LDA run on wurtzite manganese monotelluride, under biaxial strain of +1% in the (10-10) plane (remark: not the ground state) finished: magnetic moment = 2.44 μB per atom
HSE06 run on La2CuN3 (Immm) finished: magnetic moment = 0.05 μB per atom
PBEsol run on Fe3B (I-42m), -3.6% biaxial strain in the (100) plane finished: magnetic moment = 1.19 μB per atom
BEEF-vdW run on MgLa2Co2 intermetallic (Cmmm) finished: magnetic moment = 0.29 μB per atom
AM05 run on lutetium iron carbide (LuFeC2) (P4/nmm) (remark: doubtful: the result may owe much to the strain of another method's geometry) finished: magnetic moment = 0.35 μB per atom
PBEsol run on Ruddlesden–Popper Sr4V3O10 (remark: not the ground state) finished: magnetic moment = 0.04 μB per atom
r2SCAN-L run on L10 FeNi, under uniaxial strain of +2.4% in the [001] direction finished: magnetic moment = 1.65 μB per atom; vs lab value: unstrained Fe0.5Ni0.5 (alloy, Fm-3m): saturation moment per atom = 1.69 μB (experimental value quoted from Swartzendruber et al.)
PBEsol run on chromium nickel carbide (Cr2Ni2C) (R-3m), keeping the Cr2Rh2C lattice finished: magnetic moment = 0.20 μB per atom